Simulation summary

According to SevenNet-0 (machine-learned potential), Bi3O4Cl (space group P4/mmm) has an atomic volume of 18.1 Å³ per atom. Measurements on Bi3O4Cl (C2/c) find a volume of 18.66 Å³/atom (293 K, diffraction).

At the r²SCAN+D3(BJ)-ATM level, Zr3NbN4 (space group Pmm2) shows an atomic volume of 11.6 Å³ per atom.

According to rVV10, Mo2W2S7Se (space group P3m1) has an atomic volume of 18.9 Å³ per atom.

According to DFT-HSE06, CdZnAgTi (space group P4mm) has an atomic volume of 17.3 Å³ per atom.

At the PBE0 level, ScAlN2 (space group R-3m) (at 10 GPa) shows an atomic volume of 9.4 Å³ per atom.

According to MACE-MPA-0 (machine-learned potential), ZnCd2SeSTe (space group C2) has an atomic volume of 28.6 Å³ per atom.

At the r²SCAN+SOC level, BAl3PSb3 (space group R3m) shows an atomic volume of 25.1 Å³ per atom.

According to PET-OMAD-S (machine-learned potential), CuSbS (space group C2/m) (at a pressure of 3 GPa) has an atomic volume of 19.0 Å³ per atom.

At the DFT-PBEsol level, VRhPtZn (space group I-4m2) (remark: doubtful: it relaxed to a cell whose proportions differ from the given one's by over 8%) shows an atomic volume of 13.5 Å³ per atom.

At the BEEF-vdW level, FeLaO3 (space group Imma) shows an atomic volume of 12.1 Å³ per atom. Measurements on FeLaO3 (Pnma) find a volume of 12.10 Å³/atom (50 K, diffraction).

According to PET-OMat-S (machine-learned potential), CaC2-type BaO2 has an atomic volume of 17.3 Å³ per atom. When BaO2 (I4/mmm) is measured, the volume is 16.52 Å³/atom (diffraction).

At the MS0 level, AlB4P4Sb (space group I-4) shows an atomic volume of 14.3 Å³ per atom.

According to DFT-HSE06, Zn3CuTe4 (space group P-43m) (biaxial ε∥ = +1%, (110) plane) has an atomic volume of 28.2 Å³ per atom.

At the PET-OMat-S (machine-learned potential) level, InGa3P2Sb2 (space group Pm) shows an atomic volume of 26.6 Å³ per atom.

According to DFT-HSE06, SnSr4Te5 (space group R-3m) has an atomic volume of 36.6 Å³ per atom.

According to DFT-PBEsol, ZnPtSr2N (space group P4/mmm) has an atomic volume of 21.9 Å³ per atom.